Computed values

In experiments on Ag5PS4Cl2 (Amm2), the optical gap is 2.71 eV (at room temperature, by diffuse reflectance). When Ag5PS4Cl2 [Cm] is calculated with r²SCAN, the calculated maximum gap around the Fermi energy is 1.842 eV and the calculated E_LUMO − E_HOMO is 1.842 eV.